[HISS] monoclinic ordered Ge0.6Sn0.4Se0.4Te0.6 (C2/m, No. 12): calculated bandgap energy = 0.21 eV
[HSE] trigonal Y3P2Bi (P-3m1, No. 164), on the lattice of Y3As2Bi: calculated bandgap energy = 0.00 eV
[r²SCAN] monoclinic strontium pyroniobate (C2/m, No. 12): calculated bandgap energy = 4.51 eV [lab value: Sr2Nb2O7 (layered perovskite, Cmc21): band gap = 3.9 eV]
[LDA] tetragonal ordered Ge0.8Sn0.2S0.6Se0.4 (I4/mmm, No. 139), at 1 GPa: calculated bandgap energy = 0.00 eV
[PBEsol+DMFT] FeRu4In5 (P4/mmm), at 10 GPa: calculated bandgap energy = 0.00 eV
[GGA-PBEsol] tetragonal strontium silver germanide (SrAg4Ge3) (P4/mmm, No. 123): calculated bandgap energy = 0.00 eV
[HSE] trigonal intermetallic Nb10Sn7 (P-31m, No. 162): calculated bandgap energy = 0.00 eV
[vdW-DF-C09] Rb2NaTa3S9 (P-3m1): calculated bandgap energy = 0.00 eV
[TPSS] hexagonal HfClI3 (P6_3mc, No. 186), on the lattice of TiClI3: calculated bandgap energy = 3.13 eV
[PBE0] LiNCO (R-3): calculated bandgap energy = 7.31 eV
[LDA] CdO (Pm-3m), at 12 GPa: calculated bandgap energy = 0.00 eV [lab value: CdO (Fm-3m) at ambient pressure: optical gap = 2.5 eV (direct)]
[HSE] orthorhombic intermetallic TaW5Mo (Fmm2, No. 42), -3% biaxial strain in the (001) plane: calculated bandgap energy = 0.00 eV
[r²SCAN] chalcostibite copper antimony disulphide (Pnma, No. 62): calculated bandgap energy = 0.98 eV [lab value: band gap = 1.5 eV (approximate)]
[M06-SX] trigonal ordered Si0.5Sn0.5 (P-3m1, No. 164) (remark: doubtful): calculated bandgap energy = 0.78 eV
[HSE] trigonal rubidium cadmium bismuth bromide (RbCdBiBr6) (P312, No. 149): calculated bandgap energy = 4.39 eV
[HSE] gamma-Cu3Sn (Fm-3m, No. 225): calculated bandgap energy = 0.00 eV [lab value: Cu3Sn (Cmcm): band gap = 0 eV (metallic, no gap)]